First-principles data

[PW91] fluorite-type cobalt disilicide, under uniaxial strain of -3% in the [111] direction: volume = 12.8 Å³ per atom [measured: unstrained CoSi2 (Fm-3m): volume 12.87 Å³/atom (diffraction)]
[revPBE] orthorhombic RuCo2Si6 (Immm): density of states within about 0.2 eV of the Fermi level = 0.464 states/eV per atom
[PBE] tetragonal PbVO3 (P4mm), (001) biaxial strain, ε = +2.25%: largest spin moment on one atom = 0.928 μB
[PET-OMat-S (machine-learned potential)] rhombohedral InScZnO4 (R3m), (11-20) biaxial strain, ε = -1.6%: volume = 12.9 Å³ per atom
[r2SCAN] hexagonal TiMoN2 (P6_3/mmc), at 16 GPa: density of states within about 0.2 eV of the Fermi level = 0.582 states/eV per atom
[LDA] trigonal Hf2MoWFe8 (P3m1) (remark: doubtful: it includes the strain energy of another functional's geometry): formation energy = -0.27 eV per atom
[PBE] Ge3Sn3N8 (P-6), -1.2% biaxial strain in the (0001) plane: energy relative to the unstrained cell = 3.242 meV/atom, mean in-plane stress, positive in tension = -2.765 GPa
[PBE] orthorhombic Re2MoO9 (Cmmm) (remark: doubtful): density of states within about 0.4 eV of the Fermi level = 0.303 states/eV per atom
[optB88-vdW] hexagonal Ir11Ni (P-6m2): density of states within about 0.4 eV of the Fermi level = 1.336 states/eV per atom
[SevenNet-l3i5 (machine-learned potential)] A-site-ordered perovskite SrCu3Ru4O12: volume = 10.6 Å³ per atom
[TASK] KInS2 (R-3m), -0.75% biaxial strain in the (0001) plane: hole mass (harmonic mean over directions) = 0.739 m_e
[HSE06@PBE] orthorhombic sodium germanate (Cmc2_1), at 15 GPa: calculated smallest direct gap = 5.543 eV
[PBE] orthorhombic Mg2NbO4 (Imma) (remark: doubtful): density of states within about 0.4 eV of the Fermi level = 0.168 states/eV per atom
[r2SCAN] orthorhombic SnPbGe2 (Pmn2_1), (001) biaxial strain, ε = -3%: density of states within about 0.2 eV of the Fermi level = 0.081 states/eV per atom, energy relative to the unstrained cell = 14.81 meV/atom, mean in-plane stress, positive in tension = -2.599 GPa
[HSE06] tetragonal bismuth tantalate (P-4m2): calculated band gap = 2.18 eV [measured: BiTaO4 (phase not stated): band gap 2.7 eV]
[r2SCAN] orthorhombic PbSnSTe (Pmm2), (001) biaxial strain, ε = +1.5%: calculated band gap = 0.19 eV